DFT-PBEsol predicts that BaSr3H4P4 (Imm2) has a calculated smallest direct gap of 1.002 eV.
DFT-PBEsol predicts that Cd2SiO4 (I-42m, #121) has a calculated smallest direct gap of 2.353 eV.
hybrid DFT (HSE06) gives alpha-Si3N4 (biaxial ε∥ = +1.5%, (11-20) plane) a calculated smallest direct gap of 6.234 eV. In the lab, unstrained Si3N4 (P31c) shows an optical gap of 5.6 eV (powder, diffuse reflectance edge).
TASK predicts that Ga2SiSe (I-42d, #122) (+1% (100) biaxial strain, out-of-plane dimension fixed) has a calculated smallest direct gap of 2.066 eV.
DFT (LDA) predicts that Cu2GaBTe4 (I-4, #82) (-0.5% strain applied along the [100] axis) has a calculated smallest direct gap of 0.789 eV.
r2SCAN+D3(BJ) predicts that BeMg3Se2Te2 (Pmm2) has a calculated smallest direct gap of 2.679 eV.
SCAN0 predicts that Si2CN4 (Aea2, #41) (biaxial ε∥ = -0.5%, (001) plane) has a calculated smallest direct gap of 6.930 eV.
HSE12 predicts that CsSnTlCl6 (P312, #149) has a calculated smallest direct gap of 2.779 eV.
hybrid DFT (HSE06) gives Hg3ZnS4 (R3m) a calculated smallest direct gap of 0.801 eV and a hole mass (harmonic mean over directions) of 0.217 m_e.
mBEEF gives Rb3VO4 (P-43m, #215) a calculated smallest direct gap of 2.614 eV.
DFT (r2SCAN) gives ordered BaSe0.75Te0.25 (Pmmm, #47) (using the Pb4Se3Te cell parameters) a calculated smallest direct gap of 1.629 eV.
GW (G0W0@PBE) gives ordered CaAs0.25P2.75 (P1, #1) (biaxial ε∥ = +2%, (100) plane) a calculated smallest direct gap of 1.911 eV.
DSH gives Ba4As2HBr (R-3m) (+3% biaxial strain in the (0001) plane) a calculated smallest direct gap of 2.628 eV.
SCAN0 predicts that ZrCoAs (F-43m) (-1.2% biaxial strain in the (001) plane) has a calculated smallest direct gap of 3.787 eV, an energy relative to the unstrained cell of 5.685 meV/atom and a mean in-plane stress, positive in tension of -4.553 GPa.
TPSSh gives AuNCO (Cmcm, #63) a calculated smallest direct gap of 2.010 eV.
hybrid DFT (HSE06) predicts that PdSeO4 (C2/c, #15) has a calculated smallest direct gap of 3.492 eV.
PBEsol+U gives Zn2ScGa3O8 (R-3m, #166) a calculated smallest direct gap of 2.993 eV.
hybrid DFT (HSE06) predicts that GeS2 (Fdd2, #43) has a calculated smallest direct gap of 3.717 eV.
r2SCAN+D4 predicts that MgBeZn2Te4 (R3m) (-1.6% biaxial strain in the (10-10) plane) has a calculated smallest direct gap of 2.261 eV.
DFT-PBEsol gives Sr3Zn3BiAs2H3 (R3, #146) (pressure: 10 GPa) a calculated smallest direct gap of 1.215 eV.
hybrid DFT (HSE06) gives Cs2HgTe2 (I4/mmm, #139) a calculated smallest direct gap of 2.463 eV and a median energy of the optical transitions of 5.582 eV.
TASK gives BeZnS2 (P-4m2) (+3% biaxial strain in the (001) plane, other dimensions held) a calculated smallest direct gap of 4.595 eV.
DFT-PBEsol gives NaAgSe (Cmme, #67) (using the NaAgS cell parameters) a calculated smallest direct gap of 2.121 eV.
DFT-PBEsol gives Pb4SSe2Te (P2/m) (+1.6% biaxial strain in the (001) plane, other dimensions held) (remark: doubtful: the gap is so narrow that the bands may be crossed or inverted) a calculated smallest direct gap of 0.111 eV.
hybrid DFT (HSE06) gives zinc-blende GaN (F-43m, #216) (shear strain of +3% between the [110] and [001] directions) a calculated smallest direct gap of 2.890 eV. In experiments on unstrained GaN (zincblende, F-43m), the band gap is 3.23 eV (298 K).
DFT (LDA) gives TaGaSeCl4 (C2, #5) (-2% strain applied along the [100] axis) a calculated smallest direct gap of 1.795 eV.
TASK gives KAgSe (P4/nmm, #129) (shear strain of +5.4% between the [001] and [110] directions) a calculated smallest direct gap of 2.009 eV.
hybrid DFT (HSE06) predicts that ScInS2 (R3m, #160) (biaxial ε∥ = -3.6%, (0001) plane) has a calculated smallest direct gap of 1.976 eV, an energy relative to the unstrained cell of 21.77 meV/atom and a mean in-plane stress, positive in tension of -4.455 GPa.
evGW@r2SCAN predicts that In2Al3As2Sb3 (R3m, #160) (-4.5% (0001) biaxial strain, out-of-plane dimension fixed) has a calculated smallest direct gap of 1.588 eV.
B3PW91 predicts that LaSeF (P4/nmm, #129) (using the LaSF cell parameters) has a calculated smallest direct gap of 2.214 eV. As measured, unstrained LaSeF (P4/nmm) has a band gap of 2.2 eV.
WC gives SrCa2F6 (P-31m, #162) (biaxial ε∥ = +0.8%, (0001) plane) a calculated smallest direct gap of 6.805 eV.
LDA (VWN) gives ScNiAs (F-43m) (on the lattice of ScPdAs) a calculated smallest direct gap of 0.430 eV.